Computed values

According to PBEsol+D3(BJ), Al2Se2ClBr (Pmm2) has an atomic volume of 21.3 Å^3/atom.

At the r2SCAN+SOC level, Th3Pb2 (P4/mbm) shows an atomic volume of 31.6 Å^3/atom.

At the SevenNet-0+D3(BJ) (machine-learned potential) level, Li3AlAs2Mo2O14 (P-1) (-1.2% uniaxial strain along [001]) shows an atomic volume of 11.2 Å^3/atom. In the lab, unstrained Li3AlAs2Mo2O14 (P-1) shows a volume of 11.31 Å³/atom (298 K, diffraction).

At the GGA-PBEsol level, SnSi2Ge3 (Imm2) (+1.2% biaxial strain in the (001) plane) shows an atomic volume of 23.7 Å^3/atom.

At the GGA-PBE level, CaPb3S2Se2 (R-3m) shows an atomic volume of 27.9 Å^3/atom.

According to r²SCAN, Nb3V3C4 (niobium vanadium carbide) (P4mm) (at 2.5 GPa) has an atomic volume of 11.7 Å^3/atom.

At the MACE-MPA-0 (machine-learned potential) level, LiNbO3-type manganese metatitanate (at 8 GPa) shows an atomic volume of 10.8 Å^3/atom. Experimentally, MnTiO3 (R-3) at ambient pressure has a volume of 10.89 Å³/atom (diffraction).

According to PET-OMAD-S (machine-learned potential), WMo intermetallic (Cmmm) (-1.5% biaxial strain in the (010) plane) has an atomic volume of 15.3 Å^3/atom.

At the PBE+D3 level, zinc-blende cadmium monosulfide (-1% uniaxial strain along [001]) shows an atomic volume of 25.6 Å^3/atom. In the lab, unstrained CdS (F-43m) shows a volume of 24.81 Å³/atom (diffraction).

According to GGA-PBE, Rb4SeS4 (P-43m) has an atomic volume of 35.3 Å^3/atom.

According to GGA-PBE, Rb2AgCrF6 (rubidium silver chromium fluoride) (Fm-3m) has an atomic volume of 16.8 Å^3/atom.

According to GGA-PBEsol, MnFeSi4 (I422) has an atomic volume of 12.2 Å^3/atom.

At the PET-OMat-S (machine-learned potential) level, Fe9CoPd2 intermetallic (P4/mmm) (-0.75% biaxial strain in the (001) plane) shows an atomic volume of 12.5 Å^3/atom.

At the rVV10 level, WMoS2Te2 (P-6m2) (+0.8% biaxial strain in the (0001) plane) shows an atomic volume of 22.5 Å^3/atom.

According to PBE+D3(BJ), BiSbSe2Te (R3m) has an atomic volume of 28.9 Å^3/atom.

At the GFN1-xTB (tight binding) level, InAl3P2As2 (R3m) (-1.5% biaxial strain in the (0001) plane) shows an atomic volume of 22.2 Å^3/atom.

At the PET-OMat-S (machine-learned potential) level, NiAgCu4Al2 intermetallic (R3m) (+0.8% uniaxial strain along [11-20]) shows an atomic volume of 13.0 Å^3/atom.

According to GGA-PBEsol, Sc2GaAlO6 (scandium gallium aluminum oxide) (P-6m2) (-0.75% biaxial strain in the (10-10) plane) has an atomic volume of 10.6 Å^3/atom.

At the GGA-PBE level, ZrTiSi4 (zirconium titanium silicide) (C2/m) shows an atomic volume of 15.7 Å^3/atom.

At the rev-vdW-DF2 level, Cs2BaSnBr2Cl4 (I4/mmm) shows an atomic volume of 41.4 Å^3/atom.

At the rev-vdW-DF2 level, AlP2N3 (C2/m) (-0.5% biaxial strain in the (001) plane) shows an atomic volume of 12.1 Å^3/atom.

At the SevenNet-l3i5 (machine-learned potential) level, CaZnO2 (P-4m2) shows an atomic volume of 14.9 Å^3/atom.

At the r²SCAN level, NaAsF6 (R-3) shows an atomic volume of 12.2 Å^3/atom.

At the GFN1-xTB (tight binding) level, CoNi3Si8 (Pmmm) (-1.5% biaxial strain in the (001) plane) shows an atomic volume of 14.4 Å^3/atom.

According to GGA-PBEsol, SrSnS3 (strontium tin sulfide) (Pnma) (+3% uniaxial strain along [100]) has an atomic volume of 22.4 Å^3/atom.

At the GGA-PBEsol level, MoTi2Al6 intermetallic (C222) shows an atomic volume of 16.0 Å^3/atom.

At the GGA-PBE level, Li4Mg2PbSn intermetallic (R-3m) (+1.5% uniaxial strain along [0001]) shows an atomic volume of 19.5 Å^3/atom.

According to GGA-PBE, InGaAlP3 (Cm) has an atomic volume of 22.5 Å^3/atom.

According to GGA-PBEsol, In3GaN4 (P-43m) has an atomic volume of 14.3 Å^3/atom.

At the r²SCAN level, tetragonal barium metatitanate (P4mm) (+1% uniaxial strain along [100]) shows an atomic volume of 13.0 Å^3/atom. Measurements on unstrained BaTiO3 (P4mm) find a volume of 12.86 Å³/atom (diffraction).

According to PET-MAD-S 1.6+D3(BJ) (machine-learned potential), InGa3S4 (indium gallium sulfide) (P3m1) has an atomic volume of 22.6 Å^3/atom.

According to GGA-PBE, Gd2GaAlO6 (gadolinium gallium aluminum oxide) (R-3) has an atomic volume of 11.1 Å^3/atom.